At the SevenNet-l3i5 (machine-learned potential) level, InGa2Al2P5 (C2221) shows a bulk modulus of 71 GPa.
According to SevenNet-l3i5 (machine-learned potential), Cd₂SnGeAs₄ (I4̄2m, no. 121) has a bulk modulus of 50 GPa.
According to DFT-PBEsol, Ag₁₂In₃Sn (P4/mmm, no. 123) has a bulk modulus of 103 GPa.
According to DFT-r2SCAN, Cr₃Te₄ (R3̄, no. 148) has a bulk modulus of 43 GPa. When Cr3Te4 (C2/m) is measured, the bulk modulus is 43 GPa (powder, synchrotron XRD in diamond anvil cell to 30 GPa).
At the SevenNet-0 (machine-learned potential) level, Co₅NiCu (I4mm, no. 107) shows a bulk modulus of 197 GPa.
At the DFT-PBEsol level, Ca₄AsSe₂Cl (I4/mmm, no. 139) shows a bulk modulus of 46 GPa.
At the vdW-DF2 level, rock-salt RbCl (Fm-3m) shows a bulk modulus of 23 GPa. When it is measured, the bulk modulus is 15.58 GPa (rock salt, 298 K, isothermal, from single-crystal elastic constants, ultrasonic pulse).
At the EAM (force field) level, MoPt₄Ni₄ (I4/mmm, no. 139) shows a bulk modulus of 204 GPa.